EAM (force field) run on tetragonal MoPd6Al in P4/mmm finished: elastic stiffness coefficient c44 = 59.75 GPa, Poisson's ratio (Voigt–Reuss–Hill average) = 0.389, polycrystalline longitudinal elastic wave velocity vl = 4.406 km/s, aggregate shear-wave velocity VS = 1.881 km/s, θD from elastic constants = 254.6 K
r²SCAN+D4 run on SrZn2Cl5F in Cm (remark: doubtful: the cell and its end members may not have kept one structure) finished: alloy formation enthalpy from the C2/m parent compounds SrZn2F6 and SrZn2Cl6 = 35.98 meV per atom
r²SCAN+rVV10 run on tetragonal MnCr7 in I4/mmm (remark: doubtful) finished: net magnetic moment μ = 0.11 μB per atom
r2SCAN meta-GGA run on monoclinic HfSnO4 in C2/m (remark: without LO-TO splitting) finished: highest Γ-point phonon frequency = 768 cm⁻¹
DFT-LDA run on Pb2GeSn in P3m1 (remark: without LO-TO splitting) finished: highest Γ-point phonon frequency = 189 cm⁻¹
optB88-vdW run on monoclinic strontium monogermanide (SrGe) in P2_1/m finished: atomic volume = 29.9 Å³ per atom; vs observed: SrGe (Cmcm): volume 28.46 Å³/atom (diffraction)
DFT (PBEsol) run on Al3C in R-3m finished: cell length a = 3.056 Å, lattice parameter c = 19.84 Å, density = 2.887 g/cm^3, mean NN distance = 2.255 Å
r²SCAN+D3(BJ) run on ZrSSe in P-3m1 finished: enthalpy of formation = -1.73 eV per atom
PBEsol+D3(BJ) run on orthorhombic Sb2Ga2PAs3 in Pmm2 finished: atomic volume = 25.5 Å³ per atom
PET-MAD-S 1.6 (machine-learned potential) run on CsNaH2I4 in I422 (remark: without LO-TO splitting) finished: highest Γ-point phonon frequency = 834 cm⁻¹
r2SCAN meta-GGA run on rock salt lithium hydride finished: atomic volume = 8.2 Å³ per atom; vs observed: volume 8.16 Å³/atom (diffraction)
r²SCAN-L run on ZrNi6Al in P4/mmm, -3% biaxial strain in the (110) plane finished: near-Fermi-level density of states (DOS, window half-width ≈ 0.2 eV) = 0.660 states/eV per atom
r2SCAN meta-GGA run on rhombohedral MgVCl6 in R-3, keeping the MgCrCl6 lattice finished: net magnetic moment μ = 0.12 μB per atom
r2SCAN meta-GGA run on tetragonal CuNb2Sb3 in P-4m2, uniaxial strain ε = -1.5% along [001] finished: mean transverse strain ε_trans = 0.436 %
r²SCAN+rVV10 run on orthorhombic Mn2C in Pnnm finished: net magnetic moment μ = 1.74 μB per atom
LDA+SOC run on Ag3PS4 in P-43m (remark: doubtful: it includes the strain energy of another functional's geometry) finished: enthalpy of formation = -0.17 eV per atom
DFT (PBEsol) run on rhombohedral KAgN2S6 in R3m finished: calculated VBM–CBM gap = 0.00 eV
AM05 run on CsCl-type AuMg, biaxial ε∥ = +0.75%, (001) plane finished: near-Fermi-level density of states (DOS, window half-width ≈ 0.2 eV) = 0.284 states/eV per atom, mean magnitude of the group velocity on the Fermi surface = 13.37 10⁵ m/s
r2SCAN meta-GGA run on ScTiAuGa in P4mm finished: density = 8.553 g/cm^3, mean NN distance = 2.830 Å, cell length a = 3.019 Å, lattice parameter c = 7.657 Å, average distance from the Au site to its 12 nearest neighbors = 2.930 Å
r2SCAN meta-GGA run on MgGa2GeN4 in Pmm2 finished: atomic volume = 11.6 Å³ per atom
DFT (PBEsol) run on V4WRu in Cmmm, -1% biaxial strain in the (001) plane finished: atomic volume = 13.2 Å³ per atom
MACE-MPA-0 (machine-learned potential) run on CaOsPtSi2 in I-4m2 finished: enthalpy of formation = -0.77 eV per atom
DFT (PBEsol) run on La4IrIn3 in Pmm2 finished: atomic volume = 29.1 Å³ per atom
MS-B86bl run on monoclinic Cd3Sn3Se2Te4 in C2/m finished: atomic volume = 28.4 Å³ per atom